First-principles data

Crystal & Space group & Case & Theory & Remark & Result & experimental value \\
\hline
Cr3GeN & P-421m & (100) surface, 7.9 Å film & LDA & doubtful: it includes the strain energy of another functional's geometry & γ$_{surf}$ 2.64 J m⁻² & - \\
SSb$_2$Te$_2$ & R3m, #160 & nanosheet, 1 layer & PBE+D3 & doubtful & valence band maximum below the vacuum level 4.82 eV & - \\
MgCd2ZnS4 & Pm & under -1.2% of biaxial strain in the (001) plane ({10-10} on the underlying hexagonal axes) & PBE & - & calculated width of the largest electronic gap close to E$_F$ 1.802 eV; calculated electronic gap between occupied and empty levels 1.802 eV & - \\
AsCNb$_2$ MAX phase & - & Bi-for-As substitution (Bi$_{\mathrm{As}}$), 1 in 8 & r2SCAN & - & substitution energy E$_{sub}$ 2.55 eV & - \\
tetragonal hafnium dioxide & - & La-for-Hf substitution (La$_{\mathrm{Hf}}$), under +0.5% of biaxial strain in the (001) plane, 1 in 8 & PBEsol & - & substitution energy E$_{sub}$ 3.29 eV & - \\
CoGeNiSi$_3$ & - & (11$\bar{2}$0) thin film, about 8 Å thick & PBE & - & mean density of states in a window of roughly ±0.2 eV centred on E$_F$ 0.438 states/eV per atom & - \\
caesium hexafluorosilicate (Cs$_2$SiF$_6$) & Fm$\bar{3}$m, #225 & (110) surface, 9.4 Å film & PBEsol & - & valence band maximum below the vacuum level 7.86 eV & - \\
fcc cobalt & - & - & PBE & - & mean density of states in a window of roughly ±0.4 eV centred on E$_F$ 1.108 states/eV per atom; DOS spin polarization near E$_F$ -70.21 %; G$_{VRH}$ 110.1 GPa; Hill-averaged Young's modulus 287.6 GPa; C11 325.0 GPa; C12 209.5 GPa & Young's modulus = 199.7 GPa (β (fcc), 298 K), C11 = 225 GPa (298 K), C12 = 160 GPa (298 K); Co (P63/mmc): shear modulus = 74.82 GPa (polycrystal, 298 K) \\
In3Ga2Sb5 & C2 & (100) surface, 20.1 Å film & PBEsol & - & valence band maximum below the vacuum level 4.63 eV & - \\
lithium gallium sulfide (LiGaS$_2$) & R3m, #160 & (11$\bar{2}$0) surface, 9.0 Å film & HSE06@PBE & - & calculated band-gap energy 2.84 eV & bulk LiGaS2 (orthorhombic Pna21): band gap = 4.15 eV (single crystal, optical absorption) \\
Mo$_3$Se$_8$W & Pmm2, #25 & - & r2SCAN & - & calculated width of the largest electronic gap close to E$_F$ 0.868 eV; calculated electronic gap between occupied and empty levels 0.868 eV & - \\
Ge$_3$N$_8$Zr$_3$ & R3, #146 & C-for-N substitution (C$_{\mathrm{N}}$) (next to 3 Ge), 1 in 16 & LAK & - & calculated width of the largest electronic gap close to E$_F$ 1.593 eV; calculated electronic gap between occupied and empty levels 1.593 eV & - \\
O$_4$TiW (100) surface & Imm2, #44 & 4.0 Å film & PBEsol & - & valence band maximum below the vacuum level 4.48 eV & - \\
cubic strontium titanium oxide & - & - & GW (G0W0@PBE) & - & calculated band-gap energy 3.36 eV & band gap = 3.2 eV (298 K) \\
AlGaNP & P3m1, #156 & - & PET-OMat-S+D3(BJ) (machine-learned potential) & - & bulk elastic modulus 108 GPa & - \\
Si$_3$Sn & P3m1, #156 & neutral native Sn interstitial (Sn$_{\mathrm{i}}$), 36-atom cell & PBE & - & largest atomic shift in the host crystal 3.023 angstrom & - \\
Al$_3$Ga$_2$Sb$_5$ & C2, #5 & - & PBEsol & - & crystal density 4.743 g/cm3; mean nearest-neighbour (NN) spacing 2.655 angstrom; unit-cell edge length a 13.74 angstrom; lattice constant b 6.147 angstrom; unit-cell edge length c 9.719 angstrom; β angle of the conventional unit cell 135.0 ° & - \\
Cd$_2$S$_2$SeTeZn$_2$ & Pm, #6 & - & mBJ & - & conduction-band effective mass 0.22 mₑ & - \\
CoNiSi$_4$ & P4/mmm, #123 & Ge-for-Si substitution (Ge$_{\mathrm{Si}}$), under -1% of biaxial strain in the (001) plane, 1 in 16 & PBEsol & - & substitution energy E$_{sub}$ 0.72 eV & - \\
sodium hydrogen fluoride (NaHF$_2$) & I4/mcm, #140 & neutral Na vacancy (V$_{\mathrm{Na}}$), 32-atom cell, from the pure elements & TPSS & doubtful: it includes the strain energy of another functional's geometry & defect formation enthalpy ΔH$_f$ 6.47 eV & - \\
vacancy-ordered double perovskite Rb2PtCl6 & Fm-3m & neutral Rb vacancy, 36-atom cell & PBEsol & - & maximum spin magnetic moment on a single atom 0.099 μ_B & - \\
Fe4CoPdNi2 & Amm2 & neutral Fe-on-Pd antisite, 32-atom cell, from the pure elements & r2SCAN & doubtful: it includes the strain energy of another functional's geometry & defect formation enthalpy ΔH$_f$ 0.02 eV & - \\
AlCo$_2$Fe (110) surface & P4/mmm, #123 & 8.1 Å film & PBEsol & - & magnetization M 1.25 μ_B/atom & - \\
AgAsBa (11$\bar{2}$0) surface & P6$_3$/mmc, #194 & 4.5 Å film & optB88-vdW & - & valence band maximum below the vacuum level 3.58 eV & - \\
Al$_5$As$_2$P$_3$ & R3m, #160 & - & PBEsol & - & unit-cell edge length a 3.928 angstrom; unit-cell edge length c 48.08 angstrom & - \\
BaCO3 & Pnma & (001) surface, 4.4 Å film & PBE+D3(BJ) & - & valence band maximum below the vacuum level 4.44 eV & - \\
Cu3Au-type HfRh$_3$ & - & - & PBE & - & unit-cell edge length a 3.944 angstrom; crystal density 13.19 g/cm3; mean nearest-neighbour (NN) spacing 2.789 angstrom; closest atom–atom distance 2.789 angstrom & a = 3.916 Å (Cu3Au type) \\
aluminum antimonide (AlSb) & P3m1, #156 & under +2.25% of biaxial strain in the (0001) plane & LDA & - & unit-cell edge length a 4.418 angstrom; unit-cell edge length c 7.038 angstrom & - \\
B$_2$CoNi (110) surface & Amm2, #38 & 4.1 Å film & PET-OMat-S (machine-learned potential) & - & γ$_{surf}$ 1.70 J m⁻² & - \\
BiSbSe$_4$Sn & R3m, #160 & nanosheet, 2 layers & r2SCAN+rVV10 & doubtful & EA 5.07 eV & - \\
AlNaSi & P4/nmm, #129 & Ga-for-Al substitution (Ga$_{\mathrm{Al}}$), 1 in 8 & TPSS & doubtful: it includes the strain energy of another functional's geometry & substitution energy E$_{sub}$ 0.20 eV & - \\
wurtzite gallium antimonide (10$\bar{1}$0) surface & - & 14.9 Å film & HSE06 & - & valence band maximum below the vacuum level 4.80 eV & GaSb (F-43m): ionisation energy = 4.91 eV \\